First-principles data

| Crystal | Space group | Case | Theory | Remark | Result | lab value |
|---|---|---|---|---|---|---|
| Ne | Im-3m | - | r²SCAN+D3(BJ) | doubtful: two programs disagree under rVV10 | hole mass (harmonic mean over directions) 5.627 m_e | - |
| rhombohedral Na1 S1 Sc1 Se1 | R3m, rhombohedral | - | optB88-vdW | - | electron effective mass 0.71 electron masses | - |
| L12 ZrIr3 | Pm-3m, cubic | - | OFR2 | - | density of states within about 0.2 eV of the Fermi level 0.693 states/eV per atom; mean Fermi velocity 5.139 10⁵ m/s | - |
| triclinic C20H16Br2 | P-1, triclinic | ε_biax = +0.75% in the (001) plane | r²SCAN+D3(BJ) | doubtful | electron effective mass 1.59 electron masses | - |
| monoclinic O5 Ta2 | C2/m, monoclinic | [001], [010] shear strain component = +3% | r2SCAN | doubtful: it relaxed to a cell whose proportions differ from the given one's by over 8% | calculated smallest direct gap 3.739 eV | unstrained O5 Ta2 (Amm2): band gap 4.0 eV (powder, diffuse reflectance) |
| orthorhombic Fe2 Ni3 Pt2 | Cmmm, orthorhombic | +1% uniaxial deformation along [100] | EAM (force field) | - | volume 12 Å³ per atom | - |
| orthorhombic Co3 Mo1 Ni3 Ta1 | Amm2, orthorhombic | - | EAM (force field) | without LO-TO splitting | highest zone-center phonon 297 cm⁻¹ | - |
| monoclinic ordered CrZr0.5Ti0.5N2 | C2/m, monoclinic | moments aligned in the same direction | r2SCAN | - | calculated band gap 0.0 eV | - |
| monoclinic As4 Fe2 Mo1 Ti1 | Pm, monoclinic | - | PET-OMat-S (machine-learned potential) | - | shear modulus (Hill average) 62.06 GPa; Young's modulus (Hill average) 158.7 GPa; Poisson's ratio (Hill average) 0.278; longitudinal speed of sound in a polycrystal 5.236 km/s; transverse speed of sound in a polycrystal 2.902 km/s; elastic Debye temperature 384.9 K | - |
| monoclinic Co1 Fe2 Mn3 | P2/m, monoclinic | ε_biax = -1.5% in the (010) plane | PBEsol+DMFT | - | largest lasting moment of a d shell in the paramagnet 0.771 μB; largest instantaneous moment of a d shell 2.161 μB; mass enhancement of the quasiparticles 1.776 | - |
| BaMg2Si2O7 | C2/c | - | AK13 | - | mean electronic relative permittivity 2.555; long-wavelength refractive index (mean over directions) 1.598 | - |
| In3Ga3PSb5 | Pmm2 | -3.6% biaxial strain in the (001) plane, other dimensions held | TM | - | density of states within about 0.4 eV of the Fermi level 0.382 states/eV per atom | - |
| LuGeTeO6 | P312 | - | PBEsol | - | formation energy -2.0 eV per atom | - |
| rhombohedral Hg1 S1 Sn3 Te3 | R3m, rhombohedral | - | LDA | - | formation energy -0.4 eV per atom | - |
| monoclinic Mo3 S2 Se2 Te2 | Cm, monoclinic | - | rVV10 | doubtful | electron effective mass 0.71 electron masses | - |
| monoclinic Mo1 O6 Pb3 | C2/m, monoclinic | - | HSE06 | - | lattice constant a 9.929 Å; lattice constant b 5.775 Å; lattice constant c 6.369 Å; density 8.710 g/cm³; mean distance to the nearest neighbour 2.067 Å; β of the conventional cell 121.9 ° | - |
| CaIn2SiO6 | Cc | -3.6% biaxial strain in the (001) plane | PBEsol | - | energy relative to the unstrained cell 17.81 meV/atom; mean in-plane stress, positive in tension -6.161 GPa | - |
| monoclinic F3 Xe1 | P21/c, monoclinic | - | rVV10 | - | electron effective mass 1.66 electron masses | - |
| Cs3NbO4 | I-42m | on the lattice of Rb3NbO4 | HSE06 | - | mean distance to the nearest neighbour 2.206 Å; mean distance from the Cs site to its 4 nearest neighbours 2.824 Å | - |
| MgCuSb | P63/mmc | - | PET-MAD-S 1.6 (machine-learned potential) | - | lowest optical phonon at the zone centre (negative if imaginary) -97.42 cm⁻¹ | - |
| rhombohedral Be1 S3 Te1 Zn3 | R3m, rhombohedral | - | HSE06 | - | onset of strong absorption (10 per μm) 4.187 eV; reflectance at 589 nm 18.49 %; refractive index at 589 nm 2.509; extinction coefficient at 589 nm 0.000; refractive index at 193 nm 3.410; extinction coefficient at 193 nm 1.901 | - |
| trigonal ordered Ga0.625Al0.375Te0.375Se0.625 | P3m1, trigonal | - | rev-vdW-DF2 | - | formation energy -0.5 eV per atom | - |
| In6As5Sb | P3m1 | - | r2SCAN | - | elastic constant C44 23.72 GPa; Poisson's ratio (Hill average) 0.292; Vickers hardness (empirical estimate) 3.977 GPa; longitudinal speed of sound in a polycrystal 4.021 km/s; transverse speed of sound in a polycrystal 2.181 km/s; elastic Debye temperature 234.2 K | - |
| orthorhombic Cu1 S2 Se1 Sr1 Y1 | Cmcm, orthorhombic | - | WC | doubtful: it includes the strain energy of another functional's geometry | formation energy -1.8 eV per atom | - |